pyrite FeS2 in Pa-3
functional: PBE0
remark: of the electrons alone, at long wavelengths
refraction index: 3.06
birefringence δ: 0.000
experiment: refractive index = 2.6 (at 550 nm)

Ag<sub>2</sub>KPS<sub>4</sub> in I-42m, No. 121, based on the r2SCAN crystal structure
functional: LAK
calculated energy gap: 1.98 eV
experiment: band gap = 2.92 eV (powder, optical absorption edge)

cubic strontium difluoride
functional: vdW-DF3-opt2
ΔE<sub>f</sub>: -4.12 eV atom⁻¹
experiment: formation enthalpy = -1216.3 kJ/mol, or -4.202 eV/atom (298 K)

manganese distannide in I4/mcm, No. 140
functional: PBE0
volume: 22.3 Å3/atom
experiment: volume = 19.94 Å³/atom (157 K, diffraction)

Sn<sub>3</sub>HgCs<sub>2</sub>S<sub>8</sub> in P2<sub>1</sub>2<sub>1</sub>2<sub>1</sub>, No. 19, at the r2SCAN+rVV10 geometry
functional: HSE06
calculated energy gap: 2.60 eV
experiment: band gap = 2.72 eV (orthorhombic)

L12 Pt<sub>3</sub>Er
functional: vdW-DF-cx
volume: 16.6 Å3/atom
experiment: volume = 16.63 Å³/atom (diffraction)

lead hexaferrite (PbFe<sub>12</sub>O<sub>19</sub>)
functional: r2SCAN+rVV10
magnetic moment per atom: 0.62 Bohr magnetons per atom
experiment: saturation moment per atom = 0.581 μB (M-type hexagonal ferrite (magnetoplumbite), 0 K)

strontium boride in Pm-3m, No. 221
functional: HSEsol
volume: 10.3 Å3/atom